DFT results

Task: estimate the MACE-MPA-0+D3(BJ) (machine-learned potential) result for monoclinic gallium monochloride [C2/m] (shear strain of +1.2% between the [100] and [010] directions) (remark: doubtful: it relaxed to a cell whose proportions differ from the given one's by over 8%; without LO-TO splitting).
Answer: maximum zone-center phonon frequency (no LO-TO splitting) 327 cm⁻¹

Task: estimate the PET-MAD-S 1.6 (machine-learned potential) result for rhombohedral In$_{3}$GaPSb$_{3}$ [R3m] (remark: without LO-TO splitting).
Answer: maximum zone-center phonon frequency (no LO-TO splitting) 303 cm⁻¹

Q: What does r2SCAN give for tetragonal ZrTi$_{5}$W$_{2}$Zn$_{4}$ [I4/mmm] (remark: without LO-TO splitting)?
A: The maximum zone-center phonon frequency (no LO-TO splitting) is 276 cm⁻¹.

Q: What does PBEsol give for trigonal CsLiZnF$_{6}$ [P312] (remark: without LO-TO splitting)?
A: The maximum zone-center phonon frequency (no LO-TO splitting) is 458 cm⁻¹.

Q: What does HSE06+D3 give for trigonal Ca$_{2}$Al$_{2}$Se$_{5}$ [P-3m1] ((0001) in-plane biaxial strain of +1.5%, no out-of-plane cell relaxation) (remark: without LO-TO splitting)?
A: The maximum zone-center phonon frequency (no LO-TO splitting) is 469 cm⁻¹.

Q: What does PET-OMat-S+D3(BJ) (machine-learned potential) give for tetragonal YSi$_{2}$NbO$_{8}$ [I-4] (remark: without LO-TO splitting)?
A: The maximum zone-center phonon frequency (no LO-TO splitting) is 854 cm⁻¹.

Task: estimate the PBEsol result for orthorhombic Cu$_{2}$MgSiSe$_{2}$Te$_{2}$ [Fmm2] (remark: without LO-TO splitting).
Answer: maximum zone-center phonon frequency (no LO-TO splitting) 374 cm⁻¹

Experimentally, unstrained CaO (Fm-3m) has a highest zone-centre phonon of 311 cm⁻¹.
Q: What does r2SCAN give for calcium oxide (-1.6% equibiaxial strain in (111)) (remark: without LO-TO splitting)?
A: The maximum zone-center phonon frequency (no LO-TO splitting) is 302 cm⁻¹.